Simulation summary

SnGeSi(11-20) slab (P3m1, No. 156), film thickness: 8.3 Å, termination: H by optB86b-vdW -> conduction band minimum below the vacuum level 3.66 eV
monoclinic InSe (C2/m), sheet, 2 layers by HSE06@PBE -> conduction band minimum below the vacuum level 3.74 eV; vs lab value: InSe (layered, R3m): electron affinity 4.45 eV (few layers)
Mg4H2O5 (P-3m1, No. 164), 2D sheet, 1L nanosheet by PBE+D3(BJ) (remark: doubtful) -> conduction band minimum below the vacuum level 1.01 eV
wurtzite CdS (P63mc), (10-10) surface, 10.7 Å film by HSE06@PBE -> conduction band minimum below the vacuum level 4.27 eV; vs lab value: CdS (P63mc): electron affinity 4.5 eV (approximate value)
ZrSiC2(11-20) slab (P63mc, No. 186), t_film = 6.7 Å by GGA-PBE -> conduction band minimum below the vacuum level 2.71 eV
Pt2SSe2Te (P3m1, No. 156), 2D sheet, 1L nanosheet by LDA (remark: doubtful) -> conduction band minimum below the vacuum level 5.24 eV
SnSi3(11-20) slab (P3m1, No. 156), film thickness: 8.0 Å, termination: H by LDA -> conduction band minimum below the vacuum level 3.32 eV
Ga6PAs5 (Cm), (010) surface, 6.1 Å film by GGA-PBE -> conduction band minimum below the vacuum level 4.70 eV
SnGeS2Se2 (Pm, No. 6), 2D sheet, 2-layer by vdW-DF-cx (remark: doubtful) -> conduction band minimum below the vacuum level 5.56 eV
HfTiO4 (hafnium titanate) (I41md, No. 109), (110) slab, t_film = 7.1 Å by HSEsol -> conduction band minimum below the vacuum level 4.59 eV
InGa3Se4 (Cm), sheet, 1 layer by RPBE+D3 (remark: doubtful) -> conduction band minimum below the vacuum level 3.85 eV
rhombohedral lanthanum aluminate(11-20) slab, t_film = 5.4 Å by GGA-PBE -> conduction band minimum below the vacuum level 2.12 eV
Sn2AsPCl2 (Pm, No. 6), 2D sheet, 1L nanosheet by LDA (remark: doubtful) -> conduction band minimum below the vacuum level 4.51 eV
Sb2OTe2 (C2/m, No. 12), 2D sheet, 1L nanosheet by PBE+D3(BJ) -> conduction band minimum below the vacuum level 3.75 eV
SnO2 (tin dioxide) (P3121, No. 152), (0001) slab, t_film = 10.4 Å by r²SCAN -> conduction band minimum below the vacuum level 5.42 eV; vs lab value: SnO2 (P42/mnm): electron affinity 4.9 eV
In3Se2S, 2D sheet by HSE06@PBE -> conduction band minimum below the vacuum level 3.99 eV
Pb2SeTe (R-3m), (11-20) surface, 9.0 Å film by TPSS -> conduction band minimum below the vacuum level 3.67 eV
Mg2AsI(11-20) slab (R3m, No. 160), t_film = 8.9 Å by HSE06@PBE -> conduction band minimum below the vacuum level 3.52 eV
β-Si3N4 (P63/m), (0001) surface, 5.8 Å film by vdW-DF-cx -> conduction band minimum below the vacuum level 3.85 eV; vs lab value: Si3N4 (amorphous): electron affinity 2.1 eV
LaYO3 (lanthanum yttrium oxide) (P3m1, No. 156), (11-20) slab, t_film = 3.8 Å by HSE06@PBE -> conduction band minimum below the vacuum level 1.24 eV
ReTaS4 (Pm, No. 6), 2D sheet, 2-layer by optB86b-vdW (remark: doubtful) -> conduction band minimum below the vacuum level 4.62 eV
MgCd2Cl6 (P-31m), sheet, 1 layer by PBEsol+D3(BJ) -> conduction band minimum below the vacuum level 3.84 eV
AgP2VSe6 (C2, No. 5), 2D sheet, 2-layer by GGA-PBE -> conduction band minimum below the vacuum level 4.74 eV
ilmenite NaSbO3 (R-3), (10-11) surface, 4.5 Å film by GGA-PBE -> conduction band minimum below the vacuum level 4.05 eV
PbBi2Te4, sheet by HSE -> conduction band minimum below the vacuum level 4.35 eV
Al2GaInS6(010) slab (Cm, No. 8), t_film = 5.5 Å by GGA-PBEsol -> conduction band minimum below the vacuum level 4.19 eV
m-hafnium oxide(001) slab, t_film = 7.8 Å by HSE03 (remark: doubtful: the cells may differ in a second way, such as a distortion that only some of them made, so their differences needn't come from the stated change) -> conduction band minimum below the vacuum level 2.66 eV; vs lab value: HfO2 (phase not stated): electron affinity 2.7 eV
ilmenite-type magnesium metastannate(11-20) slab, t_film = 7.9 Å by GGA-PBEsol -> conduction band minimum below the vacuum level 5.40 eV
HfNBr (hafnium nitride bromide) (Pmmn, No. 59), 2D sheet, 1L nanosheet by PBE+D3(BJ) -> conduction band minimum below the vacuum level 3.95 eV
ZnCdO2(11-20) slab (R3m, No. 160), t_film = 6.9 Å by LDA -> conduction band minimum below the vacuum level 5.21 eV
InAlSeTe (P3m1), sheet, 1 layer by rev-vdW-DF2 (remark: doubtful) -> conduction band minimum below the vacuum level 4.35 eV
InSc5N6(100) slab (C2/m, No. 12), t_film = 6.8 Å by GGA-PBE -> conduction band minimum below the vacuum level 2.93 eV